crystal	space group	system	measured	functional	remark	result
Ge$_{3}$C$_{5}$	No. 215	-	-	HSE06	-	calculated smallest direct gap 2.475 eV
TiHfY2O7	Cm	-	-	PBE	doubtful: it includes the strain energy of another functional's geometry	energy of formation -3.49 eV per atom
ZB indium phosphide	-	uniaxial ε_[001] = +2.4%, ε$_{⊥}$ = 0	-	PBE+D3(BJ)	-	lowest optical phonon at the zone centre (negative if imaginary) 285.6 cm⁻¹
SnPb3C4	P3m1	-	-	MACE-MPA-0 (machine-learned potential)	-	volume 18.3 Å³ per atom
MgAg	R-3m	-1.5% biaxial strain in the (0001) plane	unstrained MgAg (Pm-3m): volume = 18.00 Å³/atom (diffraction)	LDA	-	volume 17.0 Å³ per atom
FeTiTe$_{4}$	No. 10	-	-	rVV10	-	calculated band gap 0.00 eV
Al$_{5}$InN$_{6}$	No. 156	-	-	PET-OMat-S (machine-learned potential)	-	volume 11.5 Å³ per atom
MoC2	P6222	-	-	PBEsol	-	energy of formation 1.13 eV per atom